formula; symmetry; method; volume [Å^3/atom]; experiment
frohbergite (iron ditelluride); -; r2SCAN+rVV10; 20.9; volume 21.44 Å³/atom (diffraction)
ZnBe3Se4; #215; DFT-r2SCAN; 18.5; -